According to r²SCAN, In$_{2}$AuNi (P$\bar{3}$m1) has a mean atomic volume of 19.6 Å³ per atom.
At the GGA-PBEsol level, Cd3ZnSe2Te2 (Amm2) shows a ΔH$_{f}$ of -0.46 eV atom⁻¹.
According to SG4, AlB$_{4}$P$_{3}$As$_{2}$ (R3m) has a ΔH$_{f}$ of -0.14 eV atom⁻¹.
According to r²SCAN, AlNiMnTi (F$\bar{4}$3m) has a mean atomic volume of 12.4 Å³ per atom.
According to SCAN+rVV10, Nb3Ir (Pm-3n) has a mean atomic volume of 16.7 Å³ per atom. In the lab, it shows a volume of 16.92 Å³/atom (diffraction).
According to r²SCAN, BeScAlSe4 (I-4) (on the lattice of BeGaAlSe4) (remark: without LO-TO splitting) has a highest phonon wavenumber at q = 0 (without LO–TO splitting) of 483 cm^-1.
At the r²SCAN level, NiTi$_{2}$Si (P4/mmm) (using the V$_{2}$NiSi cell parameters) shows a magnetic moment per atom of 0.00 Bohr magnetons per atom.
At the SG4 level, AlB$_{2}$N$_{3}$ (Imm2) (at p = 20 GPa) shows a computed electronic band gap of 2.72 eV.
At the GGA-PBEsol level, 2H-CuScO$_{2}$ (P6$_{3}$/mmc) (-3% strain applied along the [1$\bar{1}$00] axis) (remark: without LO-TO splitting) shows a highest phonon wavenumber at q = 0 (without LO–TO splitting) of 742 cm^-1.
At the PET-OMat-S (machine-learned potential) level, CoRhMo$_{2}$ (Pmmm) shows a wavenumber of the lowest-lying optical phonon at the Brillouin zone centre (negative if imaginary) of 115.6 cm^-1.
According to HSE, indium oxide (In$_{2}$O$_{3}$) (P6$_{3}$/mmc) (at p = 4 GPa) has a computed direct gap E$_{g}$,dir of 2.839 eV. In experiments on In2O3 (cubic bixbyite, Ia-3) at ambient pressure, the optical gap is 3.75 eV.
According to GGA-PBEsol, AgW$_{2}$Ta$_{2}$ (I4/mmm) has an incompressibility of 222 GPa.
At the SevenNet-l3i5+D3(BJ) (machine-learned potential) level, LaSeO$_{3}$F (P2$_{1}$/m) (remark: without LO-TO splitting) shows a highest phonon wavenumber at q = 0 (without LO–TO splitting) of 806 cm^-1.
At the AM05 level, MgAg₂SiTe₄ (I4̄) shows a conduction-band effective mass of 0.11 m_0.
According to TM, Ti$_{2}$NbHfC$_{4}$ (Cmmm) has a ΔH$_{f}$ of -0.92 eV atom⁻¹.
At the r²SCAN level, NiRh$_{2}$MgC (P4/mmm) shows a mean atomic volume of 12.3 Å³ per atom.
At the GGA-PBEsol level, MgCaY$_{2}$Cs$_{2}$Se$_{6}$ (Amm2) shows a mean atomic volume of 31.9 Å³ per atom.
According to PET-OMAD-S (machine-learned potential), α-B (R-3m) (+1.5% uniaxial strain along [11-20]) has a lattice thermal conductivity (κ$_{xx}$ + κ$_{yy}$ + κ$_{zz}$)/3 at 300 K of 113.7 W/m-K, a κ$_{L}$ perpendicular to c at 300 K of 97.25 W/m-K, a c-axis κ$_{lat}$ at 300 K of 146.5 W/m-K and an isotopically pure lattice thermal conductivity κ$_{pure}$ at 300 K, averaged over x, y and z of 137.3 W/m-K. In experiments on unstrained B (phase not stated), the thermal conductivity is 27.1 W/(m K) (298 K) and the thermal conductivity is 27.7 W/(m K) (300 K). In experiments on unstrained B (β-rhombohedral, R-3m), the thermal conductivity is 0.276 W/(cm K) (polycrystal, 300 K, recommended value, high purity).
According to r2SCAN+rVV10, TiSnHfSe$_{6}$ (Cm) (remark: doubtful: it includes the strain energy of another functional's geometry) has an alloy formation enthalpy from the C2/m parent compounds Hf$_{2}$TiSe$_{6}$ and Sn$_{2}$TiSe$_{6}$ of 10.06 meV/atom.
According to PET-OMat-S (machine-learned potential), PtRhMoTa (Pmmm) has a mean atomic volume of 15.6 Å³ per atom.
At the rVV10 level, Sb₂SSeTe (P2₁/m) shows a mean atomic volume of 29.9 Å³ per atom.
At the r²SCAN level, Ni$_{8}$ReCr (P4/m) shows a ΔH$_{f}$ of 0.04 eV atom⁻¹.
According to AM05, Ti$_{3}$Ta$_{2}$C$_{2}$N$_{3}$ (P3m1) (using the Ta$_{2}$Mo$_{3}$C$_{2}$N$_{3}$ cell parameters) has a computed electronic band gap of 0.00 eV.
At the SevenNet-0 (machine-learned potential) level, NiAs-type cobalt(II) sulfide (P6$_{3}$/mmc) shows a mean atomic volume of 12.5 Å³ per atom. Experimentally, it has a volume of 12.66 Å³/atom (diffraction).
At the r²SCAN level, CdNa$_{2}$F$_{6}$ (Fm$\bar{3}$m) (remark: doubtful: a missing or small moment may come from starting with too little spin, or none) shows a DOS within ~0.2 eV of E$_{F}$ of 0.749 states/eV per atom.
According to HSE, tetragonal platinum(II) sulfide (shear strain of +2.25% between the [001] and [100] directions) has a computed electronic band gap of 1.63 eV. Experiment gives unstrained PtS (P42/mmc) an optical gap of 0.8 eV (300 K, direct).
According to GGA-PBEsol, MoNb$_{3}$CN$_{2}$ (Imm2) has a ΔH$_{f}$ of -0.85 eV atom⁻¹.
At the mBEEF level, ZrCo3Al2 (P4/mmm) (remark: doubtful: it includes the strain energy of another functional's geometry) shows a ΔH$_{f}$ of -0.51 eV atom⁻¹.
At the LDA level, PdRuP (F$\bar{4}$3m) shows a mean atomic volume of 13.9 Å³ per atom.
According to r²SCAN, MoAg$_{2}$BaS$_{4}$ (I222) (remark: not the ground state) has a ΔH$_{f}$ of -0.89 eV atom⁻¹.
At the HISS level, CuPd$_{2}$Fe (P4/mmm) (-0.75% strain applied along the [001] axis) (remark: doubtful: it relaxed to a cell whose proportions differ from the given one's by over 8%) shows a DOS within ~0.2 eV of E$_{F}$ of 0.204 states/eV per atom, a DOS spin polarization near E$_{F}$ of -13.05 %, a maximum local spin moment of 3.636 Bohr magnetons and an applied uniaxial stress (σ > 0 for tension) of 2.664 GPa.
At the r²SCAN level, InPtRhZr (I$\bar{4}$m2) shows a mass density of 12.11 g/cc, an average nearest-neighbor distance ⟨d$_{NN}$⟩ of 2.859 Å, an a of 4.252 Å, a lattice parameter c of 7.644 Å and an average distance from the Zr site to its 12 nearest neighbors of 2.908 Å.